With PBEsol0, we obtain for CsSnCl3 (cesium tin chloride) in I4/mcm (remark: without LO-TO splitting) a highest-frequency Γ mode without LO–TO splitting of 245 cm-1.
Calculations on W3SiGe5 in C2 (under +3.6% shear between [001] and [010]) with r²SCAN (remark: without LO-TO splitting) yield a highest-frequency Γ mode without LO–TO splitting of 355 cm-1.
Calculations on CaIn2PbCl6 (calcium indium lead chloride) in R3 with r²SCAN (remark: without LO-TO splitting) yield a highest-frequency Γ mode without LO–TO splitting of 248 cm-1.
Calculations on SrMg2H6 (strontium magnesium hydride) in P4/mmm (at 8 gigapascals) with r²SCAN (remark: without LO-TO splitting) yield a highest-frequency Γ mode without LO–TO splitting of 2120 cm-1.
With GFN1-xTB (tight binding), we obtain for InB4NAs4 in R3m (remark: without LO-TO splitting) a highest-frequency Γ mode without LO–TO splitting of 883 cm-1.
With LDA, we obtain for CdO in R3m (remark: without LO-TO splitting) a highest-frequency Γ mode without LO–TO splitting of 466 cm-1. Experimentally, CdO (rocksalt, Fm-3m) has a highest zone-centre phonon of 262 cm⁻¹ (infrared measurements).
With PET-OMAD-S (machine-learned potential), we obtain for Sc5InN6 (scandium indium nitride) in P-3m1 (remark: without LO-TO splitting) a highest-frequency Γ mode without LO–TO splitting of 643 cm-1.
Calculations on CaZn2GaSi (calcium zinc gallium silicide) in I4mm with PET-OMat-S (machine-learned potential) (remark: without LO-TO splitting) yield a highest-frequency Γ mode without LO–TO splitting of 334 cm-1.
With r²SCAN, we obtain for AuCuGa2O4 (gold copper gallium oxide) in P-6m2 (at 8 gigapascals) (remark: without LO-TO splitting) a highest-frequency Γ mode without LO–TO splitting of 784 cm-1.
With GFN1-xTB (tight binding), we obtain for white tin (tin) (under uniaxial strain of -1% in the [001] direction) (remark: without LO-TO splitting) a highest-frequency Γ mode without LO–TO splitting of 208 cm-1. In the lab, unstrained Sn (beta-Sn, body-centred tetragonal, I41/amd) shows a highest zone-centre phonon of 125.1 cm⁻¹ (300 K, Raman scattering).
With GGA-PBEsol, we obtain for intermetallic Cu4ZnAl in C2/m (+1.5% biaxial strain parallel to (100), zero out-of-plane strain) (remark: without LO-TO splitting) a highest-frequency Γ mode without LO–TO splitting of 294 cm-1.
With PET-OMAD-S (machine-learned potential), we obtain for ordered Cs0.5Rb0.5BiS2 in C2 (remark: without LO-TO splitting) a highest-frequency Γ mode without LO–TO splitting of 293 cm-1.